{"formula": "SnSSe", "sg": "C2/m", "case": "+1% uniaxial strain along [010], other dimensions held", "xc": "PBE0@PBE", "calculated minimum vertical band gap [eV]": 2.294}
{"formula": "CdZn2Te3", "sg": "I-4m2", "case": "strained +3% in shear between [001] and [110]", "xc": "DFT-PBEsol", "energy relative to the unstrained structure [meV per atom]": 2.231, "shear stress σs [GPa]": 0.791}
{"formula": "PbSbAsO6", "sg": "P312", "xc": "HSE06@PBE", "calculated VBM–CBM gap [eV]": 3.10}
{"formula": "Al3AsSb2", "sg": "I-4m2", "xc": "r2SCAN+D3(BJ)", "frequency of the lowest Γ-point optical mode (negative values denote imaginary frequencies) [cm⁻¹]": 64.22}
{"formula": "CsRbPb2Sn2O7", "sg": "P3", "case": "ε = +3% along [1-100], all other strain components zero", "xc": "DFT-PBEsol", "remark": "doubtful: the cells may differ in a second way, such as a distortion that only some of them made, so their differences needn't come from the stated change", "energy relative to the unstrained structure [meV per atom]": 2.623, "applied uniaxial stress (σ > 0 for tension) [GPa]": 1.983}
{"formula": "CoNi4Al5", "sg": "P4/mmm", "case": "+0.5% uniaxial strain along [100]", "xc": "EAM (force field)", "atomic volume [Å³ per atom]": 11.4}
{"formula": "Sb2MnFeO6", "sg": "R3", "xc": "DFT-PBE", "remark": "doubtful: it includes the strain energy of another functional's geometry", "formation energy from the elements [eV atom⁻¹]": -1.21}
{"formula": "SiO2", "sg": "C2221", "case": "-4.5% biaxial strain in the (100) plane", "xc": "DFT-r2SCAN", "conduction-band effective mass [m_0]": 0.52, "experiment": "SiO2 (amorphous): electron mass 0.5 m_e (film, tunnelling effective mass, thermally grown thin oxide, Fowler-Nordheim tunnelling)"}
{"formula": "Sb2AlP3", "sg": "P-6m2", "xc": "DFT-PBE", "calculated density [g/cm^3]": 3.953, "mean nearest-neighbor separation [Å]": 2.574, "unit-cell edge length a [Å]": 4.522, "cell length c [Å]": 8.620, "⟨d⟩ from the Al site to its 5 NNs [Å]": 2.579}
{"formula": "In2GaAlO6", "sg": "R3", "xc": "DFT-r2SCAN", "calculated minimum vertical band gap [eV]": 2.634}
{"formula": "Pb2O3", "sg": "P21/c", "xc": "DFT-PBE", "atomic volume [Å³ per atom]": 16.2, "experiment": "volume 15.28 Å³/atom (diffraction)"}
{"formula": "ScGaN2", "sg": "P3m1", "xc": "DFT-PBEsol", "remark": "without LO-TO splitting", "highest phonon wavenumber at q = 0 (without LO–TO splitting) [cm⁻¹]": 617}
{"formula": "Cd3Zn5S8", "sg": "P3m1", "xc": "DFT-PBEsol", "remark": "without LO-TO splitting", "highest phonon wavenumber at q = 0 (without LO–TO splitting) [cm⁻¹]": 340}
{"formula": "MnFePtPd5", "sg": "Pmmm", "case": "constrained to the MnFePtNi5 lattice", "xc": "LAK", "DOS near EF (about ±0.2 eV) [states/eV per atom]": 0.456, "DOS spin polarization near EF [%]": -27.37, "maximum local spin moment [μB]": 3.842}
{"formula": "As5P3O12", "sg": "P1", "xc": "SevenNet-0+D3(BJ) (machine-learned potential)", "remark": "doubtful: it relaxed to a cell whose proportions differ from the given one's by over 8%", "bulk modulus [GPa]": 14}
{"formula": "PTaC2", "sg": "P3m1", "xc": "DFT (LDA)", "atomic volume [Å³ per atom]": 12.8}
{"formula": "ZrSiTe", "sg": "P4/nmm", "xc": "DFT-PBE", "calculated density [g/cm^3]": 5.913, "mean nearest-neighbor separation [Å]": 2.792, "unit-cell edge length a [Å]": 3.685, "⟨d⟩ from the Si site to its 8 NNs [Å]": 2.714, "experiment": "density 6.309 g/cm³ (tetragonal, X-ray density from lattice parameters), a = 3.69, c = 9.496 Å (tetragonal, single crystal)"}
{"formula": "Hf2TiSnO8", "sg": "Immm", "case": "+0.75% uniaxial strain along [010]", "xc": "SevenNet-l3i5 (machine-learned potential)", "atomic volume [Å³ per atom]": 12.3}
{"formula": "tetragonal FeSi2", "xc": "DFT-r2SCAN", "frequency of the lowest Γ-point optical mode (negative values denote imaginary frequencies) [cm⁻¹]": 237.7}
{"formula": "TaGa3", "sg": "I4/mmm", "xc": "PET-OMat-S (machine-learned potential)", "atomic volume [Å³ per atom]": 16.0, "experiment": "volume 16.05 Å³/atom (diffraction)"}
{"formula": "RbBiO2", "sg": "C2/c", "xc": "AM05", "atomic volume [Å³ per atom]": 21.8}
{"formula": "LaNaO2", "sg": "R-3m", "case": "on the lattice of LaCuO2", "xc": "DFT-PBE", "calculated VBM–CBM gap [eV]": 1.75}
{"formula": "RbAu3S2", "sg": "C2/m", "case": "-2.25% strain applied along the [010] axis", "xc": "DFT-PBE", "energy relative to the unstrained structure [meV per atom]": 7.165, "applied uniaxial stress (σ > 0 for tension) [GPa]": -3.399}
{"formula": "NbCo2NiSi2", "sg": "Pmn21", "case": "on the lattice of VCo2NiSi2", "xc": "RPBE", "calculated VBM–CBM gap [eV]": 0.00}
{"formula": "antifluorite Mg2Ge", "sg": "Fm-3m", "xc": "HSE06@PBE", "calculated VBM–CBM gap [eV]": 0.53, "experiment": "band gap 0.54 eV (antifluorite, 298 K)"}
{"formula": "MnCoP", "sg": "Pnma", "xc": "DFT-PBEsol", "unit-cell edge length a [Å]": 5.772, "lattice parameter b [Å]": 3.413, "cell length c [Å]": 6.596, "calculated density [g/cm^3]": 7.403, "mean nearest-neighbor separation [Å]": 2.230, "experiment": "a = 5.937, b = 3.5, c = 6.716 Å (diffraction, on the paper's own axes)"}
{"formula": "Ag3In2Sn", "sg": "P4/mmm", "xc": "MACE-MPA-0 (machine-learned potential)", "formation energy from the elements [eV atom⁻¹]": 0.02}
{"formula": "wurtzite AlSb", "xc": "PET-OMAD-S+D3(BJ) (machine-learned potential)", "bulk modulus [GPa]": 55, "experiment": "AlSb (zincblende, F-43m): bulk modulus 57 GPa (EDXD)"}
{"formula": "AgYS2", "sg": "R-3m", "xc": "DFT-PBE", "atomic volume [Å³ per atom]": 21.6}
{"formula": "LaScSi2O7", "sg": "C2", "case": "+0.8% biaxial strain in the (010) plane", "xc": "DFT-r2SCAN", "conduction-band effective mass [m_0]": 2.13}
{"formula": "Sc3AlGaN5", "sg": "Imm2", "case": "+2.25% equibiaxial strain in (010)", "xc": "DFT-HSE06", "calculated VBM–CBM gap [eV]": 1.95}
{"formula": "NbMoO4", "sg": "Pmn21", "xc": "PET-MAD-S 1.6 (machine-learned potential)", "frequency of the lowest Γ-point optical mode (negative values denote imaginary frequencies) [cm⁻¹]": 102.3}